Simulation summary

Compound & Symmetry & System & Theory & Result & experimental value \\
\hline
GaAl3P3Sb & R3m & - & PET-OMat-S (machine-learned potential) & formation energy -0.41 eV per atom & - \\
KAuS & Cmcm & - & r²SCAN & shear modulus (Hill average) 8.48 GPa; Young's modulus (Hill average) 22.08 GPa; Poisson's ratio (Hill average) 0.302; longitudinal speed of sound in a polycrystal 2.358 km/s; transverse speed of sound in a polycrystal 1.255 km/s & - \\
RuPt3 & P4/mmm & - & SCAN+rVV10 & density of states within about 0.2 eV of the Fermi level 1.122 states/eV per atom; mean Fermi velocity 4.187 10⁵ m/s & - \\
LaInO$_{3}$ & P6$_{3}$/mmc & -2% axial strain in the [11$\bar{2}$0] direction & r²SCAN & static dielectric constant 19.2 & unstrained LaInO3 (orthorhombic perovskite, Pnma): static permittivity = 23.7 (single crystal) \\